{"formula": "AlPb3", "sg": "#221", "xc": "PBEsol", "longitudinal speed of sound in a polycrystal [km/s]": 2.474, "transverse speed of sound in a polycrystal [km/s]": 0.963, "elastic Debye temperature [K]": 107.5}
{"formula": "Al3Co", "sg": "#221", "xc": "optB88-vdW", "longitudinal speed of sound in a polycrystal [km/s]": 6.901, "transverse speed of sound in a polycrystal [km/s]": 3.723, "elastic Debye temperature [K]": 518.3}
{"formula": "InGa2Al3P3As3", "sg": "#8", "xc": "PET-OMAD-S+D3(BJ) (machine-learned potential)", "longitudinal speed of sound in a polycrystal [km/s]": 5.455, "transverse speed of sound in a polycrystal [km/s]": 2.955, "elastic Debye temperature [K]": 352.0}
{"formula": "rock-salt TaC", "sg": "Fm-3m", "measured": "Debye temperature 590 K (rock salt, powder, calorimetric, specific heat)", "xc": "MACE-MPA-0 (machine-learned potential)", "longitudinal speed of sound in a polycrystal [km/s]": 6.833, "transverse speed of sound in a polycrystal [km/s]": 3.860, "elastic Debye temperature [K]": 571.9}
{"formula": "Cu6BrCl5", "sg": "#157", "xc": "LDA", "longitudinal speed of sound in a polycrystal [km/s]": 4.143, "transverse speed of sound in a polycrystal [km/s]": 1.401, "elastic Debye temperature [K]": 179.3}
{"formula": "zinc-blende silver(I) bromide", "measured": "AgBr (Fm-3m): longitudinal speed of sound 2.9 km/s, Debye temperature 150 K", "xc": "PBEsol", "longitudinal speed of sound in a polycrystal [km/s]": 2.780, "transverse speed of sound in a polycrystal [km/s]": 0.849, "elastic Debye temperature [K]": 93.85}
{"formula": "rock-salt ScN", "sg": "Fm-3m", "measured": "Debye temperature 721 K", "xc": "PET-OMAD-S+D3(BJ) (machine-learned potential)", "longitudinal speed of sound in a polycrystal [km/s]": 9.852, "transverse speed of sound in a polycrystal [km/s]": 6.232, "elastic Debye temperature [K]": 922.4}
{"formula": "A15 Mo3Al", "sg": "Pm-3n", "xc": "PET-OMat-S (machine-learned potential)", "longitudinal speed of sound in a polycrystal [km/s]": 6.301, "transverse speed of sound in a polycrystal [km/s]": 3.359, "elastic Debye temperature [K]": 450.5}
{"formula": "SnPb3SeS3", "sg": "#221", "xc": "PBE", "remark": "doubtful", "longitudinal speed of sound in a polycrystal [km/s]": 3.596, "transverse speed of sound in a polycrystal [km/s]": 2.039, "elastic Debye temperature [K]": 224.0}
{"formula": "InGa5Al2P6Sb2", "sg": "Pm", "xc": "MACE-MPA-0+D3(BJ) (machine-learned potential)", "longitudinal speed of sound in a polycrystal [km/s]": 5.016, "transverse speed of sound in a polycrystal [km/s]": 2.545, "elastic Debye temperature [K]": 300.4}
{"formula": "HfThSi2O8", "sg": "#119", "xc": "PBEsol", "longitudinal speed of sound in a polycrystal [km/s]": 6.624, "transverse speed of sound in a polycrystal [km/s]": 3.368, "elastic Debye temperature [K]": 490.6}
{"formula": "NaCl-type tin(II) selenide", "measured": "SnSe (Pnma): transverse speed of sound 1250 m/s (ultrasonic pulse echo), Debye temperature 142 K (300 K, from elastic constants, derived from sound speeds along b, ultrasonic pulse-echo); SnSe (α, Pnma): longitudinal speed of sound 2717 m/s", "xc": "PBE", "remark": "doubtful", "longitudinal speed of sound in a polycrystal [km/s]": 3.856, "transverse speed of sound in a polycrystal [km/s]": 2.189, "elastic Debye temperature [K]": 239.4}